First-principles data

We ran DFT-PBEsol on LaCO (C2/m, no. 12) and found that its lowest optical phonon at the zone centre (negative if imaginary) is 89.86 cm⁻¹.
When rhenium rhodium cobalt silicide (ReRhCoSi) (F-43m, no. 216) (with the lattice vectors of MnRhCoSi) is calculated with DFT-r2SCAN, the net moment is 1.03 μB/atom.
We ran DFT-HSE06 on RhGeO4 (Cmmm, no. 65) (under uniaxial strain of +2% in the [010] direction) and found that its volume is 10.0 Å³/atom.
We ran DFT-r2SCAN on Pd2Ti2GeSi (R3m, no. 160) (+1.2% biaxial strain parallel to (0001)) and found that its energy relative to the unstrained cell is 4.314 meV/atom and its mean in-plane stress, positive in tension is 3.348 GPa.
We ran DFT-PBEsol on aluminum indium sulfide (Al3InS6) (Cm, no. 8) (+3% biaxial strain parallel to (001), zero out-of-plane strain) (remark: without LO-TO splitting) and found that its top optical phonon is 496 cm-1.
We ran OFR2 on LaAuSn (P63mc) and found that its theoretical band gap is 0.00 eV.
We ran LAK on intermetallic CaMg2Cd2 (I4/mmm, no. 139) and found that its density of states within about 0.2 eV of the Fermi level is 0.512 states/eV per atom.
When intermetallic TaZr3Mo3Al (R3, no. 146) is calculated with DFT-PBEsol (remark: without LO-TO splitting), the top optical phonon is 293 cm-1.
We ran PET-MAD-S 1.6 (machine-learned potential) on Sn3Si3Ge2 (Cm, no. 8) and found that its longitudinal speed of sound in a polycrystal is 4.745 km/s, its transverse speed of sound in a polycrystal is 2.671 km/s and its elastic Debye temperature is 297.9 K.
We ran DFT-r2SCAN on calcium lanthanum iron oxide (Ca2LaFeO6) (Fm-3m, no. 225) (remark: not the ground state; doubtful) and found that its mean electron mass is 1.11 m_e.
We ran SevenNet-0 (machine-learned potential) on BaSnN2 (P4/nmm) (on the lattice of BaTiN2) and found that its lowest optical phonon at the zone centre (negative if imaginary) is 74.06 cm⁻¹.
We ran DFT-PBEsol on hafnium thorium bromide (HfThBr8) (I-4m2, no. 119) (with the lattice vectors of HfThCl8) and found that its lowest optical phonon at the zone centre (negative if imaginary) is -54.80 cm⁻¹.
We ran r2SCAN+D3(BJ) on InGa4AsBi4 (R3m) (remark: doubtful: it includes the strain energy of another functional's geometry) and found that its energy of formation is -0.02 eV/atom.
We ran optB88-vdW on intermetallic NbRu (Pmmn, no. 59) (remark: doubtful: it includes the strain energy of another functional's geometry) and found that its energy of formation is 0.07 eV/atom.
We ran DFT-HSE06 on strontium indium iron fluoride (SrInFeF6) (P3m1, no. 156) (with the lattice vectors of BaInFeF6) and found that its lowest optical phonon at the zone centre (negative if imaginary) is -102.3 cm⁻¹.
When chromium aluminum chloride (CrAlCl6) (R-3, no. 148) is calculated with DFT-PBEsol, the elastic constant C33 is 102.2 GPa, the elastic constant C44 is 43.46 GPa, the largest spin moment on one atom is 2.714 μB, the Poisson's ratio (Hill average) is 0.182, the longitudinal speed of sound in a polycrystal is 5.364 km/s and the transverse speed of sound in a polycrystal is 3.343 km/s.
Experimentally, YTaO4 (phase not stated) has an optical gap of 5.1 eV (undoped, absorption and luminescence spectra). We ran revPBE0 on YTaO4 (C2/m) and found that its theoretical band gap is 6.22 eV.
When ZnInAlS4 (I-4) (+3% biaxial strain in the (100) plane, other dimensions held) is calculated with DFT-r2SCAN, the lowest optical phonon at the zone centre (negative if imaginary) is 88.36 cm⁻¹, the mean electronic relative permittivity is 4.978 and the long-wavelength refractive index (mean over directions) is 2.231.
We ran MS-B86bl on BaAg2SiSe4 (I-42m) (+1.5% biaxial strain in the (001) plane) and found that its volume is 27.2 Å³/atom.
We ran DFT (LDA) on VCs2I3F (Immm, no. 71) and found that its density of states within about 0.2 eV of the Fermi level is 0.472 states/eV per atom, its spin polarisation near the Fermi level is 100 % and its largest spin moment on one atom is 2.615 μB.
We ran HLE17 on Al2SSe2 (Imm2) and found that its mean electron mass is 0.31 m_e.
We ran PET-OMAD-S (machine-learned potential) on intermetallic Ba2IrCu (R3m, no. 160) (-1.5% biaxial strain parallel to (0001)) and found that its lowest optical phonon at the zone centre (negative if imaginary) is 52.84 cm⁻¹.
In experiments on LiAg2Al (Fm-3m), the volume is 15.74 Å³/atom (diffraction). When intermetallic LiAg2Al (Fm-3m, no. 225) is calculated with r2SCAN+SOC, the volume is 15.5 Å³/atom.
When hexagonal close-packed aluminum is calculated with HSEsol (remark: doubtful: it includes the strain energy of another functional's geometry), the energy relative to the fcc structure is 40.76 meV/atom.
When zirconium vanadium arsenide (ZrVAs2) (P63mc, no. 186) (with the lattice vectors of ZrTiAs2) is calculated with DFT-HSE06, the net moment is 0.63 μB/atom.
Experiment gives unstrained Ba2LaRuO6 (P-1) a volume of 15.59 Å³/atom (diffraction). We ran PET-OMat-S (machine-learned potential) on barium lanthanum ruthenium oxide (Ba2LaRuO6) (R-3, no. 148) (under uniaxial strain of -1% in the [11-20] direction) (remark: not the ground state) and found that its volume is 16.0 Å³/atom.
We ran Stillinger-Weber (force field) on CdHg2Zn2S5 (I-4m2) (on the lattice of CdHg2Zn2Se5) and found that its lowest optical phonon at the zone centre (negative if imaginary) is 50.40 cm⁻¹.
When platinum silicide (PtSi2) (Fm-3m, no. 225) is calculated with WC, the density of states within about 0.2 eV of the Fermi level is 0.292 states/eV per atom.
Experimentally, CdO (Fm-3m) has an optical gap of 2.5 eV (direct). We ran LDA (VWN) on cadmium oxide (R3m, no. 160) and found that its theoretical band gap is 0.00 eV.
We ran GFN1-xTB (tight binding) on ε-titanium monoxide (+4.5% biaxial strain parallel to (0001), zero out-of-plane strain) (remark: without LO-TO splitting) and found that its top optical phonon is 399 cm-1.
Measurements on MnGe (P213) find a saturation moment per atom of 0.95 μB (B20, in a saturating field, 5 K, approximate; field-induced technical saturation above about 13 T, helimagnet, magnetization curves). When B20-type manganese monogermanide is calculated with DFT-HSE06, the net moment is 1.89 μB/atom.
We ran DFT-PBEsol on rubidium tungsten sulfide (Rb3WS4) (I-43m, no. 217) and found that its volume is 30.9 Å³/atom.